With r2SCAN+U, we obtain for triclinic VP2O7 (space group P-1) a volume of 13.9 Å³ per atom. In the lab, it shows a volume of 13.61 Å³/atom (293 K, diffraction).
With r2SCAN, we obtain for a (011)-oriented surface of monoclinic Cr2Ti2N5 (space group C2/m) a surface energy of 1.44 J/m².
With r2SCAN, we obtain for monoclinic HfSi5N8 (space group C2/m) a density of 4.60 g/cm³, an energy above competing phases of 60 meV/atom and a cohesive energy of 6.18 eV/atom.
With r2SCAN, we obtain for triclinic Cs3CuTi2O6 (space group P1) an energy of formation of -2.40 eV per atom.
Calculations on ilmenite MgSnO3 with HSE06 yield a volume of 11.2 Å³ per atom.
With r2SCAN, we obtain for a neutral S vacancy defect in triclinic K12BaY13BiS25 (space group P1) (μ_S at the S-rich limit) a defect formation energy of 5.17 eV.
With r2SCAN, we obtain for normal spinel MgGa2O4 a calculated band gap of 4.11 eV.
With r2SCAN+rVV10, we obtain for monoclinic SbTe2 (space group C2/m) a bulk modulus of 21 GPa.
Calculations on tetragonal Pr8CoV3O16(AsO4)4 (space group I-42m) with r2SCAN yield an energy of formation of -2.73 eV per atom.
Calculations on trigonal Mn2Fe7Si3 (space group P3m1) with r2SCAN yield an energy of formation of -0.20 eV per atom.
With r2SCAN, we obtain for hexagonal Ti2TaNbC4 (space group P63mc) a calculated band gap of 0.00 eV.
Calculations on trigonal Cu2Se (space group P-3m1) with PBEsol yield an energy of formation of -0.06 eV per atom. Experimentally, Cu2Se (P21/c) has a formation enthalpy of -65.7 kJ/mol (powder, 298.15 K, EMF).